Computed values

Calculations on Ag4Zn2SnSiO8 (P1) (-0.8% (100) biaxial strain) with GW (G0W0 from r2SCAN) yield a computed minimum direct band gap of 1.492 eV. With WC, we obtain for PbZrO3 (Amm2) a computed minimum direct band gap of 2.843 eV. With HSE, we obtain for YTaO4 (Cmc2_1) (ε_[001] = +1.5%, uniaxial) a computed minimum direct band gap of 5.284 eV. Experimentally, unstrained YTaO4 (C2/c) has a band gap of 5.0 eV (transmittance). Calculations on BaTi2O5 (C2/m) (at a pressure of 12 GPa) with SG4 yield a computed minimum direct band gap of 2.369 eV. Calculations on In3GaSb4 (I-42m) (ε_[110] = -1%, uniaxial) with r²SCAN (remark: doubtful: the gap is so narrow that the bands may be crossed or inverted) yield a computed minimum direct band gap of 0.027 eV. Calculations on Rh4As4Te3Se (R3) with HSE yield a computed minimum direct band gap of 1.538 eV and a direction-averaged hole mass mh (harmonic mean) of 0.262 m_0. Calculations on Mg3Zn3Se2Te4 (P3m1) with HSE12s yield a computed minimum direct band gap of 2.421 eV. Calculations on Pb2H3Cl (P-3m1) (cell parameters taken from Pb2H3Br) with HSE yield a computed minimum direct band gap of 2.555 eV and a median ħω of optical transitions of 4.802 eV.